First-principles data

[GW (G0W0@PBE)] trigonal ZrSnS₃Se (P3m1), (0001) biaxial strain, ε = +1.5%: calculated E_gap = 1.34 eV
[DFT (PBE)] tetragonal YLuSc₂O₆ (I-42m): E_form = -3.33 eV atom⁻¹
[SevenNet-l3i5 (machine-learned potential)] monoclinic LuYSi₂O₇ (C2/c): mean atomic volume = 13.1 Å3/atom
[DFT (PBE)] tetragonal titanium orthosilicate (I-4): mean atomic volume = 20.9 Å3/atom
[DFT-LDA] orthorhombic Y₂BiSbO₇ (Imma): calculated lowest direct bandgap = 2.696 eV
[r2SCAN meta-GGA] trigonal magnesium orthogermanate (P-3m1), +0.8% axial strain in the [11-20] direction: reciprocal of the direction-averaged inverse hole effective mass = 7.861 m_0, energy difference ΔE with respect to the unstrained lattice = 0.276 meV per atom, uniaxial stress (tension positive) = 1.200 GPa
[r2SCAN meta-GGA] hexagonal Zr₃AlC₂ (P6₃/mmc), with the lattice vectors of Ti₃AlC₂: D(E) averaged from about 0.4 eV below to about 0.4 eV above EF = 0.355 states/eV per atom
[DFT (PBE)] Nb6AsP5 (C2), +1% uniaxial strain along [100]: longest As–X distance (X = first-shell neighbor) = 2.604 Å, average lateral strain = -0.222 %
[PET-OMat-S (machine-learned potential)] purple plague (AuAl₂), -0.8% axial strain in the [001] direction: energy difference ΔE with respect to the unstrained lattice = -0.023 meV per atom, uniaxial stress (tension positive) = 0.034 GPa
[DFT (PBE)] bcc iron: net magnetic moment μ = 2.09 Bohr magnetons per atom [experiment: saturation moment per atom = 2.2 μB (bcc)]
[DFT-LDA] monoclinic Ge₄S₂SeTe (Pm), (001) biaxial strain, ε = +2%: reciprocal of the direction-averaged inverse hole effective mass = 0.390 m_0, direction-averaged in-plane stress σip (positive for tension) = 1.929 GPa
[HSE06 hybrid DFT] monoclinic silica (C2/c), -3% axial strain in the [010] direction: calculated lowest direct bandgap = 7.572 eV [experiment: unstrained SiO2 (P42/mnm): optical gap = 8.75 eV (single crystal, 290 K, optical absorption threshold)]
[Stillinger-Weber (force field)] hexagonal zinc telluride (P6₃mc) (remark: without LO-TO splitting): highest phonon wavenumber at q = 0 (without LO–TO splitting) = 280 cm⁻¹ [experiment: ZnTe (F-43m): highest zone-centre phonon = 176.8 cm⁻¹ (inelastic neutron scattering at room temperature)]
[PET-MAD-S 1.6 (machine-learned potential)] orthorhombic SnSiO₄ (Cmmm), (001) biaxial strain, ε = -1.5%: energy difference ΔE with respect to the unstrained lattice = 6.445 meV per atom, direction-averaged in-plane stress σip (positive for tension) = -7.143 GPa
[SevenNet-0+D3(BJ) (machine-learned potential)] cubic Ba2BiTaO6 (Fm-3m): E_form = -2.65 eV atom⁻¹
[MACE-MPA-0 (machine-learned potential)] monoclinic Ga₂NAs (Cm), (001) biaxial strain, ε = -1%: energy difference ΔE with respect to the unstrained lattice = 0.998 meV per atom, direction-averaged in-plane stress σip (positive for tension) = -0.929 GPa
[r2SCAN meta-GGA] cobalt(II) fluoride, 2D slab: largest atomic spin magnetic moment = 2.756 μ_B
[DFT (PBE)] trigonal Si₂HfCN₂ (P3m1): E_form = -0.40 eV atom⁻¹
[DFT (PBE)] orthorhombic Ti₂TaNi₃Ge₃ (Amm2): D(E) averaged from about 0.2 eV below to about 0.2 eV above EF = 0.561 states/eV per atom
[DFT (PBE)] hexagonal ScFe₅ (P6/mmm), pressurized to 2 GPa: D(E) averaged from about 0.2 eV below to about 0.2 eV above EF = 0.902 states/eV per atom, spin polarization P close to the Fermi level = 12.26 %, largest atomic spin magnetic moment = 1.972 μ_B
[DFT (PBE)] ScTaInC (P63mc), +1.6% biaxial strain in the (0001) plane, other dimensions held: D(E) averaged from about 0.2 eV below to about 0.2 eV above EF = 0.275 states/eV per atom
[DFT-LDA] rocksalt calcium selenide, -1.2% axial strain in the [111] direction: calculated E_gap = 1.71 eV [experiment: unstrained CaSe (Fm-3m): band gap = 3.85 eV]
[DFT (PBE)] NiMn2Se4 (Fd-3m), +0.75% uniaxial strain along [001] (remark: doubtful): net magnetic moment μ = 0.83 Bohr magnetons per atom
[DFT (PBEsol)] K2NiF4-type barium orthostannate, +3% biaxial strain in (110), no Poisson relaxation: lowest ω_opt(Γ) (< 0 if imaginary) = 63.27 cm⁻¹, mean electronic dielectric constant ε∞ = 4.391, directionally averaged long-wavelength refractive index = 2.095